DFT results

* Ba4Mg(CN2)4F2 (No. 14): HSE calculated minimum direct band gap 4.98 eV
* β-Mg2Si: AFQMC on the volume (with the RPA's size correction) AFQMC equilibrium volume 21.13 Å3/atom, auxiliary-field quantum Monte Carlo correction to the volume -0.4 %, auxiliary-field QMC bulk modulus B 58 GPa; vs experiment: volume 21.22 Å³/atom (diffraction), bulk modulus 57 GPa
* ordered Hf0.875Zr0.125O2 (No. 1): HSE mass density 9.91 g/cm3, signed distance to the hull of all other phases (positive above) 24 meV atom⁻¹
* AlGeSe (No. 166): rev-vdW-DF2 mass density 4.02 g/cm3, signed distance to the hull of all other phases (positive above) 12 meV atom⁻¹
* Mn6Fe7(01-12) surface (No. 166): r²SCAN surface energy per unit area 2.05 J m-2
* zinc-blende MgSe: r2SCAN+rVV10 modulus of elasticity in shear 17 GPa, E 46 GPa
* vacancy-ordered double perovskite Cs2SnI6: HSE calculated minimum direct band gap 0.77 eV
* ordered AgTe0.5S1.5 (No. 9): r²SCAN modulus of elasticity in shear 12 GPa, E 31 GPa